First-principles data

Formula  Symmetry  System  Functional  Remark  Result  experimental value
Nb3Se8V  P-6m2  -  r2SCAN+rVV10  -  formation energy -1.0 eV/atom  -
Mg2Ti2Ir2InAl  P-4m2  +0.5% biaxial strain in the (001) plane  r2SCAN meta-GGA  -  hole effective mass (harmonic mean over directions) 0.663 mₑ; 50th-percentile optical transition energy 2.671 eV; E_strained − E_unstrained 0.307 meV atom⁻¹; avg. in-plane stress (+ = tension) 0.698 GPa  -
α-CsO4Re  I41/amd  -  PET-OMat-S (machine-learned potential)  -  mean atomic volume 23 Å³/atom  -
Al2BaHfO6  P21/c  P = 2.5 GPa  DFT (PBEsol)  -  mean atomic volume 13 Å³/atom  -
Al2CrCuRh4  P4/mmm  -  SevenNet-l3i5 (machine-learned potential)  -  G_VRH 67.81 GPa; E_Hill 184.0 GPa; elastic stiffness c11 345.3 GPa; elastic stiffness c12 118.5 GPa; elastic stiffness c13 189.1 GPa; elastic stiffness c33 246.3 GPa  -
Cu6TaTe8V  P-4m2  under biaxial strain of +2% in the (110) plane  r2SCAN meta-GGA  -  hole effective mass (harmonic mean over directions) 0.443 mₑ; E_strained − E_unstrained 4.061 meV atom⁻¹; avg. in-plane stress (+ = tension) 1.300 GPa  -
chalcopyrite AgGaS2  I-42d  +0.8% biaxial strain in the (100) plane  HSE06 hybrid DFT  -  lattice constant c 10.53 Å; calculated density 4.596 g cm⁻³; mean nearest-neighbour (NN) spacing 2.362 Å; minimum first-shell distance around Ag 2.570 Å; maximum first-shell Ag–neighbour separation r_max 2.573 Å; (100) out-of-plane strain -0.984 %  unstrained AgGaS2 (I-42d): c = 10.304 Å, density 4.58 g/cm³
Ba2Cu6In  P-3m1  -  r2SCAN+D4+SOC  -  DOS within ~0.2 eV of EF 0.485 states/eV per atom  -
O3W  R-3c  -  evGW0@r2SCAN  -  theoretical electronic band gap 1.8 eV  O3W (P21/c): band gap 2.7 eV (n-type)
AgCdAlTe3  Cm  -0.8% biaxial strain in the (001) plane  HSE06 hybrid DFT  -  mean atomic volume 32 Å³/atom  -
L12 CrPd3  Pm-3m  under biaxial strain of -0.8% in the (001) plane  r2SCAN+rVV10  -  mean atomic volume 14 Å³/atom  -
Fe2MnPt  I-4m2  -  DFT-LDA  not the ground state; doubtful  softest optical mode frequency at q = 0 (negative if unstable) 142.8 cm⁻¹  -
SSc6SiTe4  C2/m  -  HSE06 hybrid DFT  -  formation energy -1.4 eV/atom  -
C4H4O2  P21  -  DFT-LDA  doubtful: it includes the strain energy of another functional's geometry  formation energy -0.4 eV/atom  -
SrTiO3  R-3c  -  WC  -  theoretical electronic band gap 1.9 eV  SrTiO3 (perovskite, Pm-3m): band gap 3.25 eV (ellipsometry)
Pd3V  P63/mmc  -  PBEsol+DMFT  -  maximum dynamically screened moment of a d shell in the paramagnetic state 1.416 μB; maximum instantaneous local moment of a d shell 2.325 μB; ratio of the quasiparticle effective mass to the band mass 2.211  -
C8H7ClO2Ru  P-1  +1% biaxial strain in the (001) plane  HSE06+D3(BJ)  doubtful  hole effective mass (harmonic mean over directions) 9.134 mₑ  -
Al3GaInSb5  Cm  under biaxial strain of +0.8% in the (001) plane  r2SCANh  -  theoretical lowest direct bandgap 1.421 eV  -
Ru3V2Y  P4/mmm  P = 12 GPa  r2SCAN meta-GGA  doubtful: the average over energy may be far from the value at the Fermi level itself, and can even change the other way  DOS within ~0.2 eV of EF 0.784 states/eV per atom  -
C8H8Br4  P21/c  under biaxial strain of +0.75% in the (001) plane  TPSSh  -  theoretical lowest direct bandgap 4.365 eV  -
Pr2Zr2O5S2  I4/mmm  -1.5% biaxial strain in the (001) plane  DFT (PBEsol)  -  magnetization M 0.4 Bohr magnetons per atom  -
CrAuPd6  P4/mmm  -  DFT (PBEsol)  not the ground state  magnetization M 0.3 Bohr magnetons per atom  -
Au4Ti  Pnma  -  rMS-RPBEl  doubtful: it includes the strain energy of another functional's geometry  formation energy -0.4 eV/atom  -
KNb2O6Sc  I-42m  -  DFT (PBEsol)  -  formation energy -2.7 eV/atom  -